Computed values

Calculations on NaLiS in #216 with r2SCAN (remark: doubtful: it includes the strain energy of another functional's geometry) yield a mixing energy relative to Li2S and Na2S in the Fm-3m structure of 67.56 meV per atom.
Experimentally, unstrained Au (Fm-3m) has a volume of 16.88 Å³/atom (293 K, diffraction). With PW91, we obtain for Au ((001) biaxial strain, ε = +2%) a mean atomic volume of 18.1 A^3/atom.
As measured, unstrained SiC (6H, P63mc) has a thermal conductivity of 4.9 W/(cm K), or 490 W/(m K) (300 K), a thermal conductivity of 490 W/(m K) (single crystal, in the basal plane, 300 K, high purity) and a thermal conductivity of 273 W/(m K) (single crystal, along c, 300 K, semi-insulating). Calculations on 6H-SiC ([0001] axis strained uniaxially by +3%) with PET-OMat-S (machine-learned potential) yield a directionally averaged lattice thermal conductivity κ_L at room temperature of 266.8 W/(m K), an in-plane (⊥ c) lattice thermal conductivity at room temperature of 302.9 W/(m K), a κ_L along the c axis at room temperature of 194.6 W/(m K) and a Tr(κ_L)/3 at room temperature with zero isotopic mass variance of 297.1 W/(m K).
With PBE, we obtain for Al2PAs in #166 a mean atomic volume of 17.7 A^3/atom.